DFT results

| crystal | space group | system | functional | remark | volume [Å³/atom] | measured |
|---|---|---|---|---|---|---|
| Ge5C3 | Cm | -1% biaxial strain in the (001) plane | LDA | - | 13.6 | - |
| CsRbIn2O2 | Cm | - | MACE-MPA-0 (machine-learned potential) | - | 28.8 | - |
| SrAl2Te4 | I422 | -2.25% (001) biaxial strain | PBEsol | - | 30.9 | - |
| CaLaPdZn2 | Imm2 | +2.4% (100) biaxial strain | HSEsol | - | 22.9 | - |
| Cu2HgSiS4 | Pc | - | r2SCAN | - | 19.3 | - |
| H2Ba2SOI2 | Cm | - | rev-vdW-DF2 | - | 26.2 | - |
| WMoSi | Pmmn | - | PET-MAD-S 1.6 (machine-learned potential) | - | 14.8 | - |
| ZnGa2Te2Se2 | C2 | - | r2SCAN | - | 27.6 | - |
| LaScS2 | P4/mmm | - | HISS | - | 21.9 | - |
| CaAlSiO4F | C2/c | - | mBEEF | - | 10.9 | volume = 10.76 Å³/atom (diffraction) |
| AgAlO2 | I-42d | - | MACE-MPA-0+D3(BJ) (machine-learned potential) | - | 12.8 | AgAlO2 (P63/mmc): volume = 11.09 Å³/atom (diffraction) |
| YNb2Ru3 | P4/mmm | - | SOGGA | - | 16.6 | - |
| CsKLiP | R3m | - | r2SCAN | doubtful: two programs disagree under PBEsol | 36.6 | - |
| ScCo2Sn | Fm-3m | +1.5% (001) biaxial strain | PBEsol | - | 14.5 | unstrained ScCo2Sn (Fm-3m): volume = 14.81 Å³/atom (diffraction) |
| In3Ti3AlAs7 | R3m | - | PBEsol | - | 23.9 | - |
| Cu2O | Pn-3m | - | HSE06 | - | 13.1 | volume = 12.97 Å³/atom (diffraction) |